Cs2BaSnI6 (P4/m, No. 83) by PET-MAD-S 1.6 (machine-learned potential) -> volume 52 Å³/atom
WSTe (P-6m2) by PBE+D3(BJ) -> volume 20 Å³/atom
WMoC2 (P63/mmc, No. 194), under biaxial strain of -1.5% in the (0001) plane by PET-OMat-S (machine-learned potential) -> volume 10 Å³/atom
L12 Fe3Ge by MACE-MPA-0 (machine-learned potential) -> volume 12 Å³/atom [expt.: Fe3Ge (P63/mmc): volume = 12.21 Å³/atom (diffraction)]
W3MoS6Se2 (Imm2, No. 44) by PBE+D3(BJ) -> volume 18 Å³/atom
Nb2WMoS8 (Cm, No. 8), uniaxial strain ∥ [001]: -1.5% by LDA -> volume 17 Å³/atom
CoPtNi2Si4 (P21/m, No. 11), under biaxial strain of -0.8% in the (001) plane by GFN1-xTB (tight binding) (remark: doubtful: it relaxed to a cell whose proportions differ from the given one's by over 8%) -> volume 14 Å³/atom
Cd2SeS (P-4m2, No. 115) by PBEsol+D3(BJ) -> volume 26 Å³/atom
GeAs2S2Te2 (R3m) by LDA -> volume 22 Å³/atom
LiBiSCl2 (Cmcm, No. 63) by r2SCAN+D3(BJ) -> volume 22 Å³/atom
Mo2Se3Te (P3m1, No. 156), ordered P3m1 structure with 6% unlike-atom pairs by PBE+D3(BJ) -> volume 21 Å³/atom
Hf3Zr3SiN7 (I4mm, No. 107) by PET-OMAD-S (machine-learned potential) -> volume 11 Å³/atom
ZrTi3Si4 (Pm, No. 6), under biaxial strain of +0.5% in the (001) plane by PET-MAD-S 1.6 (machine-learned potential) -> volume 16 Å³/atom
α-vanadia by r2SCAN+rVV10 -> volume 12 Å³/atom [expt.: volume = 12.91 Å³/atom (diffraction)]
beta-gallia, under biaxial strain of +2% in the (001) plane by MACE-MPA-0 (machine-learned potential) -> volume 11 Å³/atom [expt.: unstrained Ga2O3 (C2/m): volume = 10.44 Å³/atom (273 K, diffraction)]
AgAl3 (P-6m2, No. 187) by r2SCAN -> volume 16 Å³/atom
NbCd (Pmma, No. 51), under biaxial strain of +1% in the (001) plane by CHGNet 0.3.0 (machine-learned potential) -> volume 19 Å³/atom
eta2-AlCu, starting from the C2/m structure by PBEsol -> volume 14 Å³/atom [expt.: volume = 14.03 Å³/atom (diffraction)]
InTaO4 (indium orthotantalate) (Cmc21, No. 36) by PBE -> volume 13 Å³/atom [expt.: InTaO4 (P2/c): volume = 11.98 Å³/atom (diffraction)]
AlIn3Bi4 (P-43m, No. 215) by SevenNet-l3i5 (machine-learned potential) -> volume 39 Å³/atom
Hg2Zn2SeSTe2 (P3m1) by PET-OMat-S (machine-learned potential) -> volume 29 Å³/atom
Cd2Sn2AsP3 (P1, No. 1) by r2SCAN -> volume 26 Å³/atom
PtPdTe4 (P2/m, No. 10), under biaxial strain of +2% in the (001) plane by PBEsol -> volume 25 Å³/atom
PbCaTi2O6 (I-42m) by TPSS -> volume 12 Å³/atom
CaCNSb (R3m, No. 160) by PET-OMat-S (machine-learned potential) -> volume 24 Å³/atom
RbSn2AsBr2 (P-6m2, No. 187) by LAK -> volume 34 Å³/atom
Nb2MnCoSb2 (R3m), -1.5% uniaxial strain along [11-20] by PBE -> volume 18 Å³/atom
Ta3W4Ag (Pm) by EAM (force field) -> volume 17 Å³/atom
cubic perovskite PbSnO3 (Pm-3m) by PBE -> volume 14 Å³/atom [expt.: PbSnO3 (Fd-3m): volume = 15.39 Å³/atom (diffraction)]
Ta2CrC2 (R-3m, No. 166), alternating spin-up and spin-down (11-20) planes by PBEsol -> volume 12 Å³/atom
Li2TaNbO6 (P4/mmm, No. 123) by LDA -> volume 12 Å³/atom
marcasite-type OsP2 (Pnnm) by PET-MAD-S 1.6+D3(BJ) (machine-learned potential) -> volume 14 Å³/atom [expt.: volume = 14.64 Å³/atom (diffraction)]